First-principles data

Q: What does r2SCAN+U give for Ce2PuO4Te (space group P4/mmm)?
A: The mean atomic volume is 18.3 Å3/atom.

Task: estimate the r2SCAN meta-GGA result for ScHf2Rh2 intermetallic (space group Cmcm, orthorhombic).
Answer: mean atomic volume 18.0 Å3/atom

Q: What does r2SCAN+U give for Ca2CuRuO6 (calcium copper ruthenium oxide) (space group C2, monoclinic)?
A: The mean atomic volume is 11.2 Å3/atom.

Q: What does r2SCAN meta-GGA give for ZrZnSi (zirconium zinc silicide) (space group P-6m2, hexagonal)?
A: The mean atomic volume is 16.6 Å3/atom.

Task: estimate the r2SCAN meta-GGA result for Cd2VO3(PO4) (space group Cm).
Answer: mean atomic volume 13.2 Å3/atom

When Ba1 Sb1 Te3 (P212121) is measured, the volume is 35.51 Å³/atom (diffraction).
Q: What does r2SCAN+rVV10 give for Ba1 Sb1 Te3 (space group P2_12_12_1, orthorhombic)?
A: The mean atomic volume is 35.5 Å3/atom.

Q: What does r2SCAN meta-GGA give for ZrPtZn5 intermetallic (space group P4/mmm, tetragonal)?
A: The mean atomic volume is 16.6 Å3/atom.

Q: What does r2SCAN meta-GGA give for Pd5Al intermetallic (space group Pnma, orthorhombic)?
A: The mean atomic volume is 14.6 Å3/atom.

Task: estimate the r2SCAN meta-GGA result for Hf6CuIn2 intermetallic (space group P-62m, hexagonal).
Answer: mean atomic volume 21.0 Å3/atom

Task: estimate the r2SCAN meta-GGA result for CrPd9Au2 intermetallic (space group P4/mmm, tetragonal).
Answer: mean atomic volume 15.3 Å3/atom

Task: estimate the r2SCAN+rVV10 result for C6H10CuLi2O11 (space group P-1, triclinic).
Answer: mean atomic volume 9.1 Å3/atom

Q: What does r2SCAN meta-GGA give for Hf3NbZn2 (space group P4/mmm)?
A: The mean atomic volume is 18.6 Å3/atom.

Q: What does r2SCAN meta-GGA give for Ti2IrPd intermetallic (space group P4/mmm, tetragonal)?
A: The mean atomic volume is 15.2 Å3/atom.

Q: What does r2SCAN meta-GGA give for BaCu2Sn (space group P63/mmc)?
A: The mean atomic volume is 24.8 Å3/atom.

Q: What does r2SCAN meta-GGA give for La2Pt4AgSn3 intermetallic (space group P-4m2, tetragonal)?
A: The mean atomic volume is 22.4 Å3/atom.

In experiments on Gd3 O12 Sb5 (I-43m), the volume is 15.99 Å³/atom (diffraction).
Q: What does r2SCAN meta-GGA give for Gd3 O12 Sb5 (space group I-43m, cubic)?
A: The mean atomic volume is 16.1 Å3/atom.

Q: What does r2SCAN meta-GGA give for CoPdIn2 intermetallic (space group P4/mmm, tetragonal)?
A: The mean atomic volume is 16.4 Å3/atom.

Task: estimate the r2SCAN meta-GGA result for Fe4Pd5Pt2 (space group C2/m).
Answer: mean atomic volume 14.2 Å3/atom

Task: estimate the r2SCAN meta-GGA result for SrBiPaO2 (space group I4mm).
Answer: mean atomic volume 21.1 Å3/atom

Q: What does r2SCAN meta-GGA give for Rh2FeSi (rhodium iron silicide) (space group I4/mmm, tetragonal)?
A: The mean atomic volume is 12.9 Å3/atom.

Task: estimate the r2SCAN meta-GGA result for Sc5Nb intermetallic (space group Cmmm, orthorhombic).
Answer: mean atomic volume 23.3 Å3/atom

Task: estimate the r2SCAN meta-GGA result for Zr5ZnGe3 (space group P63/mcm).
Answer: mean atomic volume 18.9 Å3/atom

Task: estimate the r2SCAN+rVV10 result for BaYAuTe3 (barium yttrium gold telluride) (space group C2/m, monoclinic).
Answer: mean atomic volume 32.6 Å3/atom

Task: estimate the r2SCAN+rVV10 result for RbCeCdS3 (rubidium cerium cadmium sulfide) (space group Cmcm, orthorhombic).
Answer: mean atomic volume 28.4 Å3/atom